First-principles data

Calculations on SnPbSi in No. 156 with GGA-PBE yield a volume per atom of 28.4 Å³/atom.

Calculations on TiNbSi$_2$ in No. 166 with PET-MAD-S 1.6 (machine-learned potential) (remark: without LO-TO splitting) yield a highest Γ-point phonon frequency of 404 cm^-1.

Calculations on ordered WSe$_{0.5}$Te$_{1.5}$ in No. 156 (+2.4% biaxial strain in the (0001) plane) with rVV10 (remark: without LO-TO splitting) yield a highest Γ-point phonon frequency of 250 cm^-1.

Calculations on Cd$_6$S$_3$Se$_2$Te in No. 156 (+1.5% biaxial strain in the (0001) plane) with GGA-PBE yield a strain component in the direction normal to (0001) of -1.305 %.

Calculations on Cu$_2$O in No. 224 (+3% uniaxial strain along [111]) with LDA yield a strain energy of 0.276 meV per atom and a stress along the uniaxial loading direction (positive for tension) of 0.198 GPa.

Calculations on ordered GaP$_{0.2}$As$_{0.8}$ in No. 160 with GFN1-xTB (tight binding) yield a volume per atom of 23.7 Å³/atom.

With TPSS, we obtain for WTaS$_2$Se$_2$ in No. 156 a total density of states (TDOS) at E$_F$ of 0.482 states/eV per atom.

With GGA-PBEsol, we obtain for ordered InP$_{0.6}$As$_{0.4}$ in No. 160 (+1.5% uniaxial strain along [0001]) an avg. transverse strain ε$_T$ of -0.332 %.

With SevenNet-l3i5 (machine-learned potential), we obtain for beta-FeB in No. 62 (+1.2% biaxial strain in the (001) plane) a strain energy of 2.479 meV per atom and a mean in-plane stress σ$_∥$ (positive = tensile) of 4.135 GPa.

Calculations on HfGeO$_4$ in No. 166 (on the lattice of HfZrO4) with LAK yield a hole effective mass m$_h$* harmonically averaged over directions of 1.021 m₀.

Calculations on LiNiSn$_4$ in No. 140 with GGA-PBE yield a volume per atom of 21.3 Å³/atom.

Calculations on a two-dimensional structure of HfSnS$_2$Se$_2$ with PET-OMAD-S (machine-learned potential) yield a formation energy from the elements of -0.88 eV atom⁻¹.

With revTPSS, we obtain for CoPtSi$_2$Ge$_2$ in No. 166 (remark: doubtful: it includes the strain energy of another functional's geometry) a formation energy from the elements of -0.36 eV atom⁻¹.

Calculations on NbRuSi in No. 216 (on the lattice of VRuSi) with GGA-PBE yield a N(E) within ~0.2 eV of E$_F$ of 1.086 states/eV per atom and an average electron speed at the Fermi level of 3.507 10⁵ m/s.

Calculations on Sn5MgO6 in P4mm (+2.25% biaxial strain in the (001) plane, other dimensions held) with HSE06@PBE yield a calculated lowest direct band-gap energy E$_{dir}$ of 2.097 eV.

With r²SCANh, we obtain for GaAl2P2As in P3m1 a calculated lowest direct band-gap energy E$_{dir}$ of 2.715 eV.

With PBE+D3(BJ), we obtain for ZrSnSe$_4$ in No. 10 (-3% biaxial strain in the (100) plane) a cell length a of 6.177 angstrom, a b of 3.657 angstrom, a lattice parameter c of 6.509 angstrom, a crystal density of 5.940 g/cm^3, an average nearest-neighbor distance of 2.682 angstrom and a minimum first-shell distance around Se of 2.673 angstrom.

With GGA-PBEsol, we obtain for ZrSiO4 in F-43m a cell length a of 8.246 angstrom, a crystal density of 2.171 g/cm^3 and an average nearest-neighbor distance of 1.681 angstrom. Experimentally, ZrSiO4 (zircon, I41/amd) has a density of 4.7 g/cm³ (298 K).

With GGA-PBEsol, we obtain for B2 NiAl (+1.6% biaxial strain in the (111) plane) a calculated band gap E$_g$ of 0.00 eV. Experimentally, unstrained NiAl (CsCl structure, Pm-3m) has a band gap of 0 eV (metallic, no gap).

Calculations on a two-dimensional structure of NiCl$_2$ with PBE+U yield an EA of 4.56 eV.

Calculations on K2RbBiI6 in Fm-3m with SevenNet-0 (machine-learned potential) yield a formation energy from the elements of -1.13 eV atom⁻¹.

Calculations on CO2 in P3121 (at 4 GPa) with PBE0@PBE yield a calculated band gap E$_g$ of 9.42 eV.

Calculations on RuCuAl$_2$ in No. 67 (-2.4% uniaxial strain along [100]) with r²SCAN yield a N(E) within ~0.2 eV of E$_F$ of 0.416 states/eV per atom, a strain energy of 8.314 meV per atom and a stress along the uniaxial loading direction (positive for tension) of -8.767 GPa.

With HSE03, we obtain for ordered MgS$_{0.5}$Se$_{0.5}$ in No. 160 a calculated lowest direct band-gap energy E$_{dir}$ of 3.571 eV.

With LDA, we obtain for InGaScAlO6 in R3 (+1% uniaxial strain along [0001], other dimensions held) (remark: doubtful) a hole effective mass m$_h$* harmonically averaged over directions of 2.096 m₀.

With r²SCAN, we obtain for RbCuScN2 in P-4m2 a magnetization M of 0.19 μB/atom.

With HSE06@PBE, we obtain for HfSiC$_2$ in No. 156 (+2% uniaxial strain along [0001]) a calculated band gap E$_g$ of 1.72 eV.

With PBE+D3(BJ), we obtain for Sb$_2$Se$_3$ in No. 62 (-1% biaxial strain in the (100) plane) (remark: doubtful) an electron effective mass of 0.33 m₀. When unstrained Sb2Se3 (Pnma) is measured, the electron mass is 2.2 m_e.

With GGA-PBE, we obtain for ordered Mg$_{0.25}$Zn$_{0.75}$Se in No. 25 a volume per atom of 24.4 Å³/atom.

With PBE+SOC, we obtain for rock-salt NbC in No. 225 an incompressibility of 302 GPa. In experiments on NbC (Fm-3m), the bulk modulus is 296 GPa.

With GGA-PBE, we obtain for KIr4O8 in I4/m (+1% uniaxial strain along [001]) a volume per atom of 12.6 Å³/atom. Measurements on unstrained KIr4O8 (I4/m) find a volume of 12.23 Å³/atom (110 K, diffraction).

With GGA-PBE, we obtain for GeMn2O4 in Fd-3m (remark: not the ground state; doubtful) a N(E) within ~0.4 eV of E$_F$ of 0.175 states/eV per atom and a spin polarisation in the vicinity of the Fermi level of 55.63 %.